First-principles data

## B2 TiOs
rev-vdW-DF2 results
Poisson's ratio (Voigt–Reuss–Hill average): 0.270
longitudinal acoustic velocity (polycrystalline average): 5.718 km/s
speed of sound (shear waves, polycrystal): 3.211 km/s
Θ_D (elastic): 434.9 K

## SnS (P42/mmc)
PET-MAD-S 1.6 (machine-learned potential) results
V/N: 26.4 Å³/atom
experiment: SnS (Pnma): volume 24.31 Å³/atom (diffraction)